Computed values

Q: What does r²SCAN+U give for betaII-Li₂MnSiO₄?
A: The lithium phonon band centre is 435 cm-1, the manganese phonon band centre is 198 cm-1, the silicon phonon band centre is 580 cm-1 and the oxygen phonon band centre is 483 cm-1.

Q: What does r2SCAN meta-GGA give for Cu₂ZnSiTe₂S₂ [C2, no. 5]?
A: The copper phonon band centre is 119 cm-1, the zinc phonon band centre is 134 cm-1, the silicon phonon band centre is 338 cm-1, the tellurium phonon band centre is 123 cm-1 and the sulfur phonon band centre is 267 cm-1.

Task: estimate the r2SCAN meta-GGA result for Cr₄SiSe₈ [F4̄3m, no. 216].
Answer: average phonon wavenumber 186 cm-1, Debye temperature θD from the average phonon frequency 358 K, maximum phonon gap width Δω_max 49 cm-1, zero-point energy correction 34.7 meV atom⁻¹ and cv at 298 K 0.346 J/(g K)

Task: estimate the r²SCAN+rVV10 result for Ba₂P₂Se₆ [P2₁/c, no. 14].
Answer: barium phonon band centre 78 cm-1, phosphorus phonon band centre 386 cm-1 and selenium phonon band centre 131 cm-1

Task: estimate the r2SCAN meta-GGA result for Na2SO4 [Cmcm].
Answer: sodium phonon band centre 180 cm-1, sulfur phonon band centre 686 cm-1 and oxygen phonon band centre 495 cm-1

Task: estimate the r2SCAN meta-GGA result for cubic BaSnO₃.
Answer: barium phonon band centre 111 cm-1, tin phonon band centre 219 cm-1 and oxygen phonon band centre 376 cm-1

Q: What does r²SCAN+rVV10 give for Ga2SbAs [I-42d]?
A: The gallium phonon band centre is 170 cm-1, the antimony phonon band centre is 135 cm-1 and the arsenic phonon band centre is 182 cm-1.

Task: estimate the r2SCAN meta-GGA result for Zr₅CSb₃ [P6₃/mcm, no. 193].
Answer: zirconium phonon band centre 161 cm-1, carbon phonon band centre 447 cm-1 and antimony phonon band centre 140 cm-1

Q: What does r²SCAN+rVV10 give for alpha-HgI₂?
A: The mercury phonon band centre is 59 cm-1 and the iodine phonon band centre is 76 cm-1.

Q: What does r²SCAN+rVV10 give for Fr₂PdCl₅ [P4/mmm, no. 123]?
A: The francium phonon band centre is 44 cm-1, the palladium phonon band centre is 171 cm-1 and the chlorine phonon band centre is 168 cm-1.

Task: estimate the r²SCAN+rVV10 result for In₇S₁₀ [R32, no. 155].
Answer: indium phonon band centre 122 cm-1 and sulfur phonon band centre 240 cm-1

Task: estimate the r²SCAN+rVV10 result for BaCa₂SbP [P4mm, no. 99].
Answer: barium phonon band centre 65 cm-1, calcium phonon band centre 173 cm-1, antimony phonon band centre 83 cm-1 and phosphorus phonon band centre 236 cm-1

Task: estimate the r2SCAN meta-GGA result for Ba₃MgIr₂O₉ [P3̄m1, no. 164].
Answer: average phonon wavenumber 302 cm-1, Debye temperature θD from the average phonon frequency 579 K, maximum phonon gap width Δω_max 131 cm-1, zero-point energy correction 56.1 meV atom⁻¹ and cv at 298 K 0.317 J/(g K)

When CaAgAs (P-62m) is measured, the Debye temperature is 278 K (single crystal, calorimetric, low-temperature Cp/T fit with T^3 and T^5 terms).
Q: What does r2SCAN meta-GGA give for CaAgAs [P6̄2m, no. 189]?
A: The average phonon wavenumber is 134 cm-1, the Debye temperature θD from the average phonon frequency is 257 K, the maximum phonon gap width Δω_max is 0 cm-1, the zero-point energy correction is 24.9 meV atom⁻¹ and the cv at 298 K is 0.323 J/(g K).

Task: estimate the r²SCAN+U result for delafossite AgFeO2 [R-3m].
Answer: silver phonon band centre 119 cm-1, iron phonon band centre 239 cm-1 and oxygen phonon band centre 433 cm-1

Task: estimate the r2SCAN meta-GGA result for Ca₄Al₂Si₂O₁₁ [C2, no. 5].
Answer: calcium phonon band centre 211 cm-1, aluminum phonon band centre 421 cm-1, silicon phonon band centre 597 cm-1 and oxygen phonon band centre 470 cm-1

Task: estimate the r2SCAN meta-GGA result for AgCuScF₆ [C2/c, no. 15].
Answer: silver phonon band centre 81 cm-1, copper phonon band centre 201 cm-1, scandium phonon band centre 293 cm-1 and fluorine phonon band centre 271 cm-1

Task: estimate the r²SCAN+rVV10 result for Ca₅MgTe₆ [C2/m, no. 12].
Answer: calcium phonon band centre 162 cm-1, magnesium phonon band centre 146 cm-1 and tellurium phonon band centre 93 cm-1

Q: What does r2SCAN meta-GGA give for LiH₃As₂O₇ [C2/m, no. 12]?
A: The lithium phonon band centre is 367 cm-1, the hydrogen phonon band centre is 1640 cm-1, the arsenic phonon band centre is 316 cm-1 and the oxygen phonon band centre is 485 cm-1.

Task: estimate the r2SCAN meta-GGA result for Mg3Pt2Al [Fd-3m].
Answer: magnesium phonon band centre 233 cm-1, platinum phonon band centre 95 cm-1 and aluminum phonon band centre 273 cm-1

Q: What does r2SCAN meta-GGA give for NdHo₃S₆ [P2₁/m, no. 11]?
A: The neodymium phonon band centre is 110 cm-1, the holmium phonon band centre is 107 cm-1 and the sulfur phonon band centre is 236 cm-1.

Q: What does r2SCAN meta-GGA give for Ba₄Zr₃O₁₀ [I4/mmm, no. 139]?
A: The barium phonon band centre is 98 cm-1, the zirconium phonon band centre is 232 cm-1 and the oxygen phonon band centre is 348 cm-1.

Task: estimate the r²SCAN+U result for Cs₃Mo₄O₄(PO₄)₃ [P1, no. 1].
Answer: cesium phonon band centre 43 cm-1, molybdenum phonon band centre 228 cm-1, phosphorus phonon band centre 625 cm-1 and oxygen phonon band centre 488 cm-1

Task: estimate the r²SCAN+U+rVV10 result for CsNiBr₃ [P6₃/mmc, no. 194].
Answer: cesium phonon band centre 52 cm-1, nickel phonon band centre 156 cm-1 and bromine phonon band centre 106 cm-1